{"compound": "Sn3Si6C", "space_group": "Imm2", "method": "r2SCAN", "enthalpy of formation [eV atom⁻¹]": 0.37}
{"compound": "HfV2SSe5", "space_group": "P3m1", "system": "on the lattice of HfZr2SSe5", "method": "r²SCAN+D3(BJ)", "computed energy band gap [eV]": 0.00}
{"compound": "tetragonal La-Al-Sn compound La12AlSn3", "space_group": "P4/mmm, No. 123", "method": "HSE06", "DOS within ~0.4 eV of E_F [states/eV per atom]": 0.931}
{"compound": "GaAlBP3", "space_group": "Cm", "method": "HSE06", "volume per atom [Å^3/atom]": 17.1}
{"compound": "tetragonal Pd-Ni-Bi compound Pd6NiBi", "space_group": "P4/mmm, No. 123", "method": "HSE06", "remark": "doubtful: the run may have ended in a false, metastable or unconverged electronic or spin state", "DOS within ~0.2 eV of E_F [states/eV per atom]": 0.405, "spin polarization around the Fermi energy [%]": -27.30, "largest atomic spin magnetic moment [μB]": 1.578}
{"compound": "tetragonal Mg-Cd-Sc-Ag compound MgCdSc3Ag", "space_group": "I4/mmm, No. 139", "method": "PET-MAD-S 1.6 (machine-learned potential)", "volume per atom [Å^3/atom]": 21.4}
{"compound": "tetragonal Ta-W-Mo compound TaW2Mo3", "space_group": "I4/mmm, No. 139", "method": "HSE06", "computed energy band gap [eV]": 0.00}
{"compound": "CS14", "space_group": "R-3m", "system": "at 8 GPa", "method": "r²SCAN+rVV10", "volume per atom [Å^3/atom]": 19.2, "lab value": "CS14 (R-3m) at ambient pressure: volume 25.30 Å³/atom (diffraction)"}
{"compound": "rhombohedral NaRuO3 (sodium ruthenium oxide)", "space_group": "R-3c, No. 167", "method": "r2SCAN", "remark": "not the ground state", "net magnetic moment μ [Bohr magnetons per atom]": 0.45}
{"compound": "monoclinic AsCl5", "space_group": "C2/m, No. 12", "system": "under an applied pressure of 2 GPa", "method": "HSE06+D3", "computed energy band gap [eV]": 2.39}
{"compound": "rhombohedral Cd5Be3Se6Te2", "space_group": "R3m, No. 160", "method": "CAM-B3LYP", "computed energy band gap [eV]": 3.29}
{"compound": "orthorhombic CoOBr", "space_group": "Pmmn, No. 59", "method": "BEEF-vdW", "volume per atom [Å^3/atom]": 17.1}